Task: estimate the r²SCAN result for MgSiPAs (I212121).
Answer: lowest optical phonon at the zone centre (negative if imaginary) 103.7 cm⁻¹, mean electronic relative permittivity 8.195 and long-wavelength refractive index (mean over directions) 2.863

Task: estimate the r²SCAN result for Ni6Ga4AlSi (I4/mmm).
Answer: lowest optical phonon at the zone centre (negative if imaginary) 99.45 cm⁻¹

Task: estimate the r²SCAN result for GaAlAsSb (#156) (at 4 GPa) (remark: doubtful: the pseudopotential, basis or grid may have caused an error).
Answer: lowest optical phonon at the zone centre (negative if imaginary) 54.73 cm⁻¹

Task: estimate the LDA result for CaSnI4 (#12).
Answer: lowest optical phonon at the zone centre (negative if imaginary) 33.89 cm⁻¹

Q: What does r²SCAN give for Nb5V (#65)?
A: The lowest optical phonon at the zone centre (negative if imaginary) is 118.4 cm⁻¹.

Q: What does GGA-PBEsol give for tantalum monosulfide (#194)?
A: The lowest optical phonon at the zone centre (negative if imaginary) is 106.5 cm⁻¹.

Q: What does HSEsol give for SrRhZnAl2 (I4mm)?
A: The lowest optical phonon at the zone centre (negative if imaginary) is 109.5 cm⁻¹.

Q: What does HSE give for carborundum (#38)?
A: The lowest optical phonon at the zone centre (negative if imaginary) is 157.7 cm⁻¹.

Task: estimate the HSE result for NaKInGaF6 (#216) (+3% shear strain between [001] and [110]).
Answer: lowest optical phonon at the zone centre (negative if imaginary) 24.26 cm⁻¹

Task: estimate the PET-MAD-S 1.6 (machine-learned potential) result for Ba2Zn4Al2SiGe (#38) (-0.75% uniaxial strain along [001]).
Answer: lowest optical phonon at the zone centre (negative if imaginary) 40.07 cm⁻¹

Task: estimate the r²SCAN result for RbMgP (#129).
Answer: lowest optical phonon at the zone centre (negative if imaginary) 74.01 cm⁻¹, mean lattice thermal conductivity at 300 K 3.752 W/(m K), lattice thermal conductivity across the c axis at 300 K 4.951 W/(m K), lattice thermal conductivity along the c axis at 300 K 1.354 W/(m K) and mean lattice thermal conductivity at 300 K with a single isotope of each element 3.804 W/(m K)

Q: What does r²SCAN give for SrAgSCl (P4/nmm) (+1.2% uniaxial strain along [001])?
A: The lowest optical phonon at the zone centre (negative if imaginary) is 39.37 cm⁻¹, the mean electronic relative permittivity is 5.063 and the long-wavelength refractive index (mean over directions) is 2.250.

Q: What does r²SCAN give for LiCaCoH6 (#216) (+2% biaxial strain in the (110) plane)?
A: The lowest optical phonon at the zone centre (negative if imaginary) is 150.1 cm⁻¹, the mean electronic relative permittivity is 3.914 and the long-wavelength refractive index (mean over directions) is 1.978.

Q: What does rVV10 give for diarsenic triselenide (#12)?
A: The lowest optical phonon at the zone centre (negative if imaginary) is 45.37 cm⁻¹.

Task: estimate the GGA-PBEsol result for ordered In0.75Ga0.25Bi (#121).
Answer: lowest optical phonon at the zone centre (negative if imaginary) 20.52 cm⁻¹

Q: What does PET-MAD-S 1.6 (machine-learned potential) give for Ga4AlBP6 (#156)?
A: The lowest optical phonon at the zone centre (negative if imaginary) is 54.42 cm⁻¹, the mean lattice thermal conductivity at 300 K is 21.98 W/(m K), the lattice thermal conductivity across the c axis at 300 K is 23.20 W/(m K), the lattice thermal conductivity along the c axis at 300 K is 19.53 W/(m K) and the mean lattice thermal conductivity at 300 K with a single isotope of each element is 22.62 W/(m K).

Q: What does PET-OMAD-S+D3(BJ) (machine-learned potential) give for InGa4PAs4 (#160) (+0.75% biaxial strain in the (0001) plane)?
A: The lowest optical phonon at the zone centre (negative if imaginary) is 33.43 cm⁻¹.

Task: estimate the SG4 result for In2Ga3NAs4 (#160).
Answer: lowest optical phonon at the zone centre (negative if imaginary) 33.37 cm⁻¹

Q: What does GGA-PBEsol give for NbCo2Zn (#225) (-1.2% biaxial strain in the (001) plane)?
A: The lowest optical phonon at the zone centre (negative if imaginary) is 195.2 cm⁻¹.

Task: estimate the HSE result for PdNi2InSb (#156) (at 10 GPa).
Answer: lowest optical phonon at the zone centre (negative if imaginary) 97.99 cm⁻¹

Task: estimate the HSE result for AgPbF6 (#2) (on the lattice of AgSnF6).
Answer: lowest optical phonon at the zone centre (negative if imaginary) 62.47 cm⁻¹

Task: estimate the HSE result for Ni3Ag2Bi (#187) (on the lattice of Ni3In2Bi).
Answer: lowest optical phonon at the zone centre (negative if imaginary) 26.48 cm⁻¹

Q: What does GGA-PBEsol give for Ba3SrAu2O4Br2 (Cm) (on the lattice of Ba3SrAu2O4I2)?
A: The lowest optical phonon at the zone centre (negative if imaginary) is 38.00 cm⁻¹, the mean electronic relative permittivity is 3.823 and the long-wavelength refractive index (mean over directions) is 1.955.

Q: What does GGA-PBEsol give for nitrate of potash (#155)?
A: The lowest optical phonon at the zone centre (negative if imaginary) is -50.13 cm⁻¹.

Task: estimate the GGA-PBEsol result for Ba2CuS3 (#71).
Answer: lowest optical phonon at the zone centre (negative if imaginary) 61.50 cm⁻¹

Q: What does HSE give for CdAgPt2In2 (#115)?
A: The lowest optical phonon at the zone centre (negative if imaginary) is 61.77 cm⁻¹.

Q: What does MACE-MPA-0 (machine-learned potential) give for Ti4CN3 (#10)?
A: The lowest optical phonon at the zone centre (negative if imaginary) is 214.4 cm⁻¹.

In experiments on CaTiO3 (Pnma), the electronic permittivity is 5.7 (single crystal, infrared reflectivity fit). In experiments on CaTiO3 (perovskite, Pnma), the size of the birefringence is 0.017 (at 589 nm). In experiments on CaTiO3 (perovskite, orthorhombic, Pnma), the refractive index is 2.38 (at 589 nm).
Task: estimate the r²SCAN+D3(BJ) result for calcium titanium trioxide (#161).
Answer: lowest optical phonon at the zone centre (negative if imaginary) 94.81 cm⁻¹, mean electronic relative permittivity 5.288, long-wavelength refractive index (mean over directions) 2.300 and birefringence (extraordinary less ordinary index) -0.078

Q: What does GGA-PBEsol give for Heusler TiCo2Al (#225)?
A: The lowest optical phonon at the zone centre (negative if imaginary) is 226.2 cm⁻¹.

Q: What does PET-OMAD-S (machine-learned potential) give for KBiSTe (#160)?
A: The lowest optical phonon at the zone centre (negative if imaginary) is 69.13 cm⁻¹.

Q: What does MACE-MPA-0 (machine-learned potential) give for VWRhNi (#47) (on the lattice of VWRhPt)?
A: The lowest optical phonon at the zone centre (negative if imaginary) is 80.22 cm⁻¹.

Task: estimate the GGA-PBEsol result for HgAlAsSe (#160).
Answer: lowest optical phonon at the zone centre (negative if imaginary) 32.24 cm⁻¹